First-principles data

Crystal; Symmetry; Case; Functional; Remark; Calculated direct gap E_g,dir [eV]; experiment
perovskite LaO3Y; -; at p = 6 GPa; B3LYP; -; 6.688; -
ordered Mg0.25Cd0.75Te; P3m1, #156; -; DD-r2SCANH; -; 2.295; -
Pb3S2Se3Sn2; R3m, #160; (11-20) biaxial strain, ε_∥ = -1.5%, ε_⊥ = 0; hybrid DFT (HSE06); doubtful: the gap is so narrow that the bands may be crossed or inverted; 0.206; -
Ba3In2O6; I4/mmm, #139; +2% [110] uniaxial strain; optB88-vdW; -; 1.298; -
SnGe2Si5; Pmm2; -; DFT (r2SCAN); -; 0.572; -
GeO2; P21/c; on the lattice of TiO2; DD-RSH-CAM; -; 4.242; unstrained GeO2 (rutile, P42/mnm): band gap 4.68 eV
AlNO2Zn2; Cmc2_1, #36; -; DFT-LDA; -; 1.940; -
ordered In0.25Al0.75Sb; R3m, #160; -; DD-r2SCANH; -; 1.596; -
Hg3PbTe5Zn; R3m, #160; keeping the CdHg3ZnTe5 lattice; PBE0; -; 1.466; -
GeMgO6Te; P312, #149; -; hybrid DFT (HSE06); -; 4.798; -
KMgBi; P4/nmm; at 8 GPa; LDA (VWN)+SOC; -; 0.474; KMgBi (P4/nmm) at ambient pressure: band gap 0.02 eV (single crystal, 5.2 K, scanning tunnelling spectroscopy)
Ga2MgO3Se; P1, #1; -; hybrid DFT (HSE06); -; 3.425; -
Li2TiF6; P-31m; -; r2SCANh; -; 6.450; -
NOSb; Cc, #9; -; MS2; -; 2.077; -
AuCl2Cs3; I4/mmm, #139; -; WC; -; 2.711; -
KAg3ZrSe4; P-43m; -0.8% uniaxial strain along [110]; TASK; -; 3.103; -